Computed values

triclinic CsCuS$_6$ (P-1, No. 2) was studied in BLYP (remark: it relaxed far from the starting structure), where its lattice parameter a equals 8.186 Å, its length of lattice vector b equals 17.149 Å, its c-axis lattice parameter equals 11.618 Å, its lattice angle α equals 79.39 degrees, its lattice angle β equals 82.35 degrees and its unit-cell parameter γ equals 81.58 degrees.
Within vdW-DF3-opt2, rutile tin(IV) oxide (P4$_2$/mnm, No. 136) is found to have a bulk modulus K of 185 GPa. When SnO2 (P42/mnm) is measured, the bulk modulus is 205 GPa.
Within DD-r2SCANH, cubic dysprosium sesquioxide (Dy$_2$O$_3$) (Ia-3, No. 206) (at the r²SCAN equilibrium geometry) (remark: 4f levels left out) is found to have a calculated lowest direct bandgap of 6.64 eV. Experiment gives Dy2O3 (Ia-3) a band gap of 4.9 eV.
GaBr3 (P21/c) was studied in vdW-DF2, where its cell volume per atom equals 35 Å³ per atom. Experimentally, it has a volume of 32.76 Å³/atom (diffraction).
tetragonal Rb$_2$Cu$_2$TiS$_4$ (P4$_2$/mcm, No. 132) (at the r²SCAN equilibrium geometry) was studied in HSE06 with spin-orbit coupling, where its calculated lowest direct bandgap equals 3.00 eV.
Within r2SCAN+D4, Ca4GdO(BO3)3 (Cm) is found to have a bulk modulus K of 110 GPa.
Within r2SCAN+rVV10, rock-salt AgCl (Fm-3m) is found to have a C33 of 81.2 GPa, a C44 of 4.6 GPa and a C66 of 4.6 GPa. Experiment gives it a C44 of 6.2 GPa (295 K).
Within PBE+D3, rhombohedral Sb (R-3m) is found to have a longitudinal acoustic velocity (v$_L$) of 3.61 km/s, a shear sound velocity of 2.18 km/s and a Debye temperature of 219 K. Experiment gives Sb (R-3m) a longitudinal speed of sound of 3.14 km/s (298 K), a transverse speed of sound of 1800 m/s (α-As type) and a Debye temperature of 211 K (rhombohedral, 0 K).
Within r2SCAN+D4, CdI2-type vanadous chloride is found to have a lattice parameter a of 3.555 Å and a c-axis lattice parameter of 5.899 Å. Experiment gives it a = 3.601, c = 5.835 Å (CdI2 type).
monoclinic zinc tungsten oxide (ZnWO$_4$) (P2/c, No. 13) (at the r²SCAN equilibrium geometry) was studied in PBE0, where its calculated E$_{gap}$ equals 5.2 eV.
Within PBE+U, phenakite-type lithium orthomolybdate is found to have a lattice parameter a of 14.522 Å and a c-axis lattice parameter of 9.677 Å. In the lab, it shows a = 14.24 Å.
Within r2SCAN+D4, C15 ZrMo2 (Fd-3m) is found to have a ΔH$_f$ of -0.1 eV atom⁻¹. In experiments on it, the formation enthalpy is -17.4 kJ/mol, or -0.06011 eV/atom (powder, high-temperature direct synthesis calorimetry).
Within r2SCAN+D3, orthorhombic titanium(III) oxide chloride (TiOCl) (Pmmn, No. 59) is found to have a ΔH$_f$ of -2.6 eV atom⁻¹. When it is measured, the formation enthalpy is -180 kcal/mol (298 K).
Within r2SCANh, calcium magnesium orthosilicate olivine is found to have a lattice parameter a of 11.076 Å, a length of lattice vector b of 6.353 Å and a c-axis lattice parameter of 4.804 Å. Measurements on CaMgSiO4 (Pnma) find a = 11.11, b = 6.389, c = 4.828 Å (diffraction, on the paper's own axes).
hcp zinc metal (P6$_3$/mmc, No. 194) was studied in vdW-DF-cx (remark: without LO-TO splitting), where its highest-frequency Γ mode without LO–TO splitting equals 144 cm^-1. Experiment gives Zn (P63/mmc) a highest zone-centre phonon of 4.57 THz (hcp, 80 K, Γ3+ mode).
tetragonal tungsten silicide (I4/mmm, No. 139) was studied in B3LYP, where its ΔH$_f$ equals 0.0 eV atom⁻¹. Experiment gives WSi2 (I4/mmm) a formation enthalpy of -22 kcal/mol (C11 tetragonal).
Within vdW-DF-cx, CrB-type scandium monosilicide is found to have a lattice parameter a of 3.960 Å, a length of lattice vector b of 9.845 Å and a c-axis lattice parameter of 3.649 Å. When ScSi (Cmcm) is measured, a = 3.988, b = 9.882, c = 3.659 Å (powder, experimental cell quoted from ICSD 42946, on the paper's own axes).
Sr2CuO2Cl2 (I4/mmm) was studied in PBE0 (remark: in its own antiferromagnetic order), where its net magnetic moment μ equals 0.0 μB per atom.
perovskite barium metastannate was studied in r2SCAN meta-GGA, where its bulk modulus K equals 159 GPa. Measurements on it find a bulk modulus of 145.87 GPa (cubic, ceramic, 298 K, about 95% dense, derived from measured E and G).
monoclinic cadmium tetraphosphide (CdP$_4$) (P2$_1$/c, No. 14) was studied in HSE06 hybrid DFT, where its calculated lowest direct bandgap equals 1.22 eV. When it is measured, the band gap is 1.15 eV (monoclinic, polycrystal, thermal gap from electrical measurements, resistivity and Hall constant).
Within r2SCAN0, hcp holmium (P6$_3$/mmc, No. 194) (remark: 4f moments left out) is found to have a net magnetic moment μ of 0.7 μB per atom. In experiments on Ho (P63/mmc), the saturation moment per atom is 10.34 μB (magnetization).
hexagonal Sc$_5$Sn$_3$ (P6$_3$/mcm, No. 193) was studied in DFT (PBEsol), where its lattice parameter a equals 8.347 Å and its c-axis lattice parameter equals 6.007 Å. As measured, it has a = 8.35, c = 6.055 Å (diffraction).
triclinic CuWO4 (P-1) was studied in MS2 (remark: in its own antiferromagnetic order), where its net magnetic moment μ equals 0.0 μB per atom.
Within vdW-DF2, cubic perovskite potassium trifluoromanganate is found to have a Mn spin magnetic moment m$_s$ of 4.15 μ_B. Experiment gives it an ordered moment of 5.1 μB (perovskite, for Mn, neutron diffraction).